Crystal & Space group & System & Functional & Remark & IP [eV] & expt. \\
\hline
rutile SnO2 & - & (100) surface, t_film = 7.2 Å & HSE06@PBE & - & 9.19 & SnO2 (P42/mnm): ionisation energy 7.9 eV \\
Al2Ga2Te2SeS & - & isolated sheet & PBE0@PBE & doubtful & 6.48 & - \\
orthorhombic AlGa2N3 & Imm2 & (100) surface, t_film = 4.7 Å & GGA-PBEsol & - & 5.48 & - \\
orthorhombic Sn3ZnO4 & Pmm2 & isolated sheet, thickness of 2 layers & LDA & doubtful & 4.03 & - \\
rhombohedral Ga3Al2P2As3 & R3m & (11-20) surface, t_film = 6.0 Å & GGA-PBE & - & 5.27 & - \\
monoclinic CuAlI4 & C2/m & isolated sheet, thickness of 3 layers & GGA-PBE & - & 4.28 & - \\
B1 PbSe & - & (001) surface, t_film = 18.6 Å & LDA & - & 4.84 & - \\
galena (PbS) & Fm-3m & (110) surface, t_film = 18.8 Å & HSE & - & 4.48 & PbS (Fm-3m): ionisation energy 5 eV (photoemission threshold) \\
4H-SnS2 & P63mc & sheet, 3 layers & PBE+D3 & - & 6.66 & SnS2 (P-3m1): ionisation energy 6.44 eV (single crystal, 300 K, slight surface contamination, possible band bending, XPS) \\
3R-MoS2 & R3m & sheet, 2 layers & HSE06@PBE & doubtful & 5.53 & MoS2 (2H monolayer, P63/mmc): ionisation energy 6.02 eV (monolayer, UPS) \\
HfSnO4 & I41/amd & (110) surface, 9.6 Å film & r²SCAN & - & 7.46 & - \\
Mo3Se2S4 & - & isolated sheet & GGA-PBEsol & - & 5.74 & - \\
monoclinic Ga3AlN4 & Cm & (010) surface, t_film = 6.3 Å & LDA & - & 6.12 & - \\
GaSe & - & isolated sheet & HSE06@PBE & - & 6.33 & - \\
AlN & - & (10-10) surface, t_film = 10.8 Å & HSE06@PBE & - & 6.58 & AlN (P63mc): ionisation energy 9.5 eV (air-exposed epitaxial film, unchanged after sputter and anneal, synchrotron ARUPS) \\
monoclinic TlGa3Ge4Te4 & Cm & isolated sheet, thickness of 2 layers & PBE+D3 & doubtful & 4.23 & - \\